Measurements on undoped Sb2Te3 (layered quintuple-layer structure, R-3m) find a band gap of 0.2 eV (scanning tunneling spectroscopy).
Q: What does r²SCAN+rVV10 give for Ni substituting for Sb in rhombohedral Sb2Te3 (R-3m) (1 in 14) (remark: doubtful: the moment doesn't fit the electron count, so bands are partly filled on this k-mesh)?
A: The calculated largest energy gap near the Fermi level is 0.284 eV and the calculated electronic gap between occupied and empty levels is 0.000 eV.